r2SCAN+rVV10 gives Bi_Te (site 1 of 2) in W3S4Te2 in Cm (1 out of 6) a computed widest gap near the Fermi level of 0.875 eV and a computed gap between filled and empty levels of 0.000 eV. PBEsol predicts that Pb3SeTe2 in Immm has a computed widest gap near the Fermi level of 0.372 eV and a computed gap between filled and empty levels of 0.372 eV. r2SCANh predicts that ordered InP0.5Sb0.5 in P1 has a computed widest gap near the Fermi level of 0.772 eV and a computed gap between filled and empty levels of 0.772 eV. HSE06 predicts that K_Sr in SrMgH4 in Cmc2_1 (8.33% K doping) has a computed widest gap near the Fermi level of 3.588 eV and a computed gap between filled and empty levels of 0.000 eV. PBEsol gives Fe_Sc in orthorhombic perovskite YScO3 (25% Fe doping) (remark: doubtful: two programs disagree under PBEsol) a computed widest gap near the Fermi level of 1.065 eV and a computed gap between filled and empty levels of 0.564 eV. Experimentally, YScO3 (amorphous) has a band gap of 6.0 eV (film). HSE06 gives v_Te^{0} (site 1 of 6) in Cd2HgTe3 in Cm (supercell of 36 atoms) a computed widest gap near the Fermi level of 1.357 eV and a computed gap between filled and empty levels of 1.357 eV. HISS predicts that Sc2GaAl2N5 in Imm2 has a computed widest gap near the Fermi level of 4.198 eV and a computed gap between filled and empty levels of 4.198 eV. HSE06 gives Sb substituting for Ge in CdGePAs in C2 (1 in 10) a computed widest gap near the Fermi level of 0.788 eV and a computed gap between filled and empty levels of 0.000 eV. HSE06+D3(BJ) predicts that Rh_Sn in berndtite (SnS2) in P-3m1 (1 out of 9) (remark: doubtful: the cells may be in different spin or electronic states, so their differences needn't come from the stated change) has a computed widest gap near the Fermi level of 2.048 eV. Measurements on undoped SnS2 (P-3m1) find a band gap of 2.31 eV. HSE06 gives Al_Si (site 9 of 9) in ordered Ge0.4375Si0.5625 in Cm (1 out of 27) a computed widest gap near the Fermi level of 0.979 eV and a computed gap between filled and empty levels of 0.000 eV. HLE16 predicts that Al_Si in Ag2HgSiS3Se in Cm (1 out of 4) has a computed widest gap near the Fermi level of 1.455 eV and a computed gap between filled and empty levels of 0.000 eV. r2SCAN+rVV10 gives Mn_Sn in Sr3Sn2O7 in Cmcm (1 out of 8) a computed widest gap near the Fermi level of 2.586 eV and a computed gap between filled and empty levels of 2.586 eV. AK13 gives CsHF in C2/m a computed widest gap near the Fermi level of 8.238 eV and a computed gap between filled and empty levels of 8.238 eV. HSE06 predicts that SrCaNI in P-6m2 has a computed widest gap near the Fermi level of 3.040 eV and a computed gap between filled and empty levels of 3.040 eV. HSE06 predicts that K2PdF3Cl in Amm2 has a computed widest gap near the Fermi level of 3.472 eV and a computed gap between filled and empty levels of 3.472 eV. r2SCAN predicts that v_F^{0} in InCdGaF6 in P312 (supercell of 27 atoms) has a computed widest gap near the Fermi level of 1.265 eV and a computed gap between filled and empty levels of 0.356 eV. SCAN+rVV10 gives I substituting for Te in Pb3S2Te in P-1 (1 in 4) a computed widest gap near the Fermi level of 0.695 eV and a computed gap between filled and empty levels of 0.000 eV. HSE06 gives Bi_Te in Sr2OTe in P4/nmm (1 out of 8) a computed widest gap near the Fermi level of 1.251 eV, a computed gap between filled and empty levels of 0.731 eV and a net spin moment of the cell of 1 μB. r2SCAN gives v_Zn^{0} in MgCdZnSe3 in Cm (supercell of 36 atoms) a computed widest gap near the Fermi level of 1.822 eV and a computed gap between filled and empty levels of 0.000 eV. revPBE0+SOC gives Na2Ge3P3 in P-1 a computed widest gap near the Fermi level of 2.487 eV and a computed gap between filled and empty levels of 2.487 eV. HSE06 gives Ba substituting for Lu in scheelite-type LuVO4 in I41/a (1 in 4) (remark: doubtful: a hybrid seldom loses a moment, so this one has probably kept a false state from its start) a computed widest gap near the Fermi level of 3.854 eV, a computed gap between filled and empty levels of 0.000 eV, a net spin moment of the cell of 0.000 μB and a largest spin moment on one atom of 0.002 μB. Measurements on undoped LuVO4 (I41/amd) find a band gap of 3.76 eV (optical absorption). HSE06 predicts that W substituting for Cr (site 1 of 2) in AgBiCr2O8 in I-4 (1 in 8) has a computed widest gap near the Fermi level of 2.535 eV and a computed gap between filled and empty levels of 2.535 eV. DD-RSH-CAM gives Ga_B in Ba4B2N4O in Cmce (1 out of 8) a computed widest gap near the Fermi level of 4.515 eV and a computed gap between filled and empty levels of 4.515 eV. HSE06 gives CuHgF5 in P-1 (remark: doubtful) a computed widest gap near the Fermi level of 2.198 eV. B3LYP predicts that Te_I in SbSeI in Pnma (8.33% Te doping) has a computed widest gap near the Fermi level of 1.159 eV, a net spin moment of the cell of 1 μB and a largest spin moment on one atom of 0.403 μB. In experiments on undoped SbSeI (Pnma), the band gap is 1.66 eV. TASK gives Se_As (site 7 of 8) in ordered Ga0.875Al0.125As in P3m1 (12.5% Se doping) a computed widest gap near the Fermi level of 0.472 eV and a computed gap between filled and empty levels of 0.000 eV. PBEsol predicts that C_N (site 4 of 5) in ordered Sc0.6Ga0.2Al0.2N in R3m (1 out of 20) has a computed widest gap near the Fermi level of 0.499 eV and a computed gap between filled and empty levels of 0.000 eV. HSE06 gives Sc substituting for Hf in BaB2HfO6 in R-3 (1 in 4) a computed widest gap near the Fermi level of 5.994 eV, a computed gap between filled and empty levels of 0.164 eV, a net spin moment of the cell of 0.999 μB and a largest spin moment on one atom of 0.100 μB. r2SCAN+SOC gives I_Se in FrAu3Se2 in P-3m1 (1 out of 12) a computed widest gap near the Fermi level of 1.501 eV and a computed gap between filled and empty levels of 0.000 eV. DD-r2SCANH gives Ag_i^{0} in RbAgI2 in I-4m2 (supercell of 36 atoms) a computed widest gap near the Fermi level of 2.737 eV and a largest spin moment on one atom of 0.186 μB. r2SCAN0 gives Al6C3N2 in R-3m (remark: doubtful) a computed widest gap near the Fermi level of 1.309 eV. HSE06 gives substitutional boron on the zinc site (site 4 of 4) in MgZn4S3Te2 in R3m, no. 160 (with 6.25% boron) a computed widest gap near the Fermi level of 1.243 eV and a computed gap between filled and empty levels of 0.000 eV.